DFT results

compound & symmetry & system & theory & remark & volume per atom [Å^3/atom] & experimental value \\
\hline
AlSb & F-43m & - & PET-OMat-S (machine-learned potential) & - & 30.2 & volume 28.86 Å³/atom (diffraction) \\
SnGe₂Se₃ & Cm, monoclinic & - & PET-OMAD-S (machine-learned potential) & - & 23.6 & - \\
In₂Ga₂AlAs₅ & Cm, monoclinic & - & DFT-PBEsol & - & 24.8 & - \\
WMoO6 & Pmma & +1% biaxial strain in the (100) plane & PET-OMat-S (machine-learned potential) & - & 14.6 & - \\
Mg2PBr & P3m1 & -3.6% biaxial strain in the (0001) plane & SevenNet-l3i5 (machine-learned potential) & - & 21.9 & - \\
Rb₂ZrF₆ & P-3m1, trigonal & - & PET-MAD-S 1.6 (machine-learned potential) & - & 17.2 & volume 17.60 Å³/atom (diffraction) \\
InGa₄N₃As₂ & R3m, rhombohedral & - & DFT (LDA) & - & 16.1 & - \\
HfAgGe & I4/mmm & - & PET-MAD-S 1.6 (machine-learned potential) & - & 17.9 & - \\
AuIn2 & Fm-3m & - & PET-MAD-S 1.6 (machine-learned potential) & - & 23.7 & volume 22.91 Å³/atom (diffraction) \\
LaAlPAs & P3m1, trigonal & - & MS2 & - & 28.3 & - \\
WSiO₄ & Pnc2, orthorhombic & - & DFT (r2SCAN) & - & 9.3 & - \\
SnGeSe₂ & R-3m, rhombohedral & uniaxial [1-100] strain of +0.75% & DFT-PBE & - & 25.3 & - \\
K2OsBr6 & Fm-3m & - & DFT-PBEsol & - & 29.5 & volume 30.35 Å³/atom (diffraction) \\
W₃MoSe₈ & Imm2, orthorhombic & (010) plane strained biaxially by -1.5% & PET-OMat-S+D3(BJ) (machine-learned potential) & - & 19.5 & - \\
PbGe2SiO8 & C2 & - & MACE-MPA-0 (machine-learned potential) & - & 16.8 & - \\
Na₂SnHfO₄ & Cm, monoclinic & - & vdW-DF-cx & - & 15.7 & - \\
Ta₂MoC₃ & C2/m, monoclinic & uniaxial [001] strain of +0.75% & PET-OMat-S (machine-learned potential) & - & 11.0 & - \\
AlCu & Pm-3m & started as P4/mmm & WC & - & 12.9 & AlCu (C2/m): volume 14.03 Å³/atom (diffraction) \\
Cu2InGaO4 & P-3m1 & -2.4% uniaxial strain along [1-100] & MACE-MPA-0 (machine-learned potential) & - & 12.8 & - \\
ZnSiN₂ & P3m1, trigonal & - & PET-OMat-S (machine-learned potential) & - & 10.8 & - \\
WIrO₄ & Pmmm, orthorhombic & - & CHGNet 0.3.0 (machine-learned potential) & doubtful: it relaxed to a cell whose proportions differ from the given one's by over 8% & 11.6 & - \\
GaAl₃O₆ & R3, rhombohedral & (0001) plane strained biaxially by +0.75% & DFT (LDA) & - & 8.7 & - \\
WMo & Pmm2, orthorhombic & uniaxial [010] strain of +1.2% & EAM (force field) & - & 15.9 & - \\
cubic perovskite BaSnO₃ & - & optimization started from an orthorhombic Pmmm cell & DFT-PBE & - & 14.5 & volume 13.87 Å³/atom (diffraction) \\